r2SCAN meta-GGA gives Ga3GePd4 (space group R3) a density of states within about 0.4 eV of the Fermi energy of 0.206 states/eV per atom.

r2SCAN meta-GGA predicts that F substituting for S in Ti4C2SSe (space group P-6m2) (1 in 4) has a density of states within about 0.4 eV of the Fermi energy of 0.379 states/eV per atom.

DFT (PBEsol) gives alpha′-Ag3In an average volume per atom of 17.7 Å^3/atom. As measured, it has a volume of 17.79 Å³/atom (diffraction).

optPBE-vdW gives an AuPd2Sn4(10-11) slab (space group R-3m) (7.5 Å slab) an electron work function of 4.40 eV.

DFT (PBEsol) gives Hf2ZrCo9 (space group C2/m) a lattice parameter a of 8.205 angstrom, a lattice parameter b of 4.737 angstrom and a unit-cell parameter c of 8.254 angstrom.

HSEsol predicts that a Pt2RuSc3(110) slab (space group P4/mmm) (7.0 Å slab) (remark: doubtful: it includes the strain energy of another functional's geometry) has a surface energy of 1.86 J m-2.

r2SCAN meta-GGA gives GdCu2In (space group Fm-3m) a density of states within about 0.2 eV of the Fermi energy of 0.329 states/eV per atom, a Fermi velocity averaged over the Fermi surface of 7.023 10⁵ m/s, a spin polarization near the Fermi level of -17.21 % and a maximum local spin moment of 6.823 Bohr magnetons.

r2SCAN meta-GGA gives H_{i}⁰ in F6LiRu (space group P312) (calculated in a cell of 24 atoms) a net spin magnetic moment per cell of 8 Bohr magnetons and a maximum local spin moment of 2.147 Bohr magnetons.